Simulation summary

MoO(PO4) (space group Cc) by r2SCAN+U -> volume 12.4 Å³ per atom [observed: volume = 12.23 Å³/atom (300 K, diffraction)]
Ru2TiSn (space group I4/mmm) by r2SCAN+rVV10 -> volume 15.2 Å³ per atom